Computed values

According to the study of adsorption in BEEF-vdW (on RPBE's structures), the (111) surface of TiW (Cmmm) has a BEEF-vdW ensemble spread of the O* binding energy of 0.24 eV, a BEEF-vdW ensemble spread of the N* binding energy of 0.32 eV and a Bayesian error estimate (BEEF-vdW) for the difference in nitrogen and oxygen adsorption energies of 0.40 eV.

At the hybrid DFT (HSE06) level, Bi4O7 (#2) shows a calculated band gap of 2.2 eV. Measurements on it find a band gap of 1.82 eV (powder, UV-vis diffuse reflectance).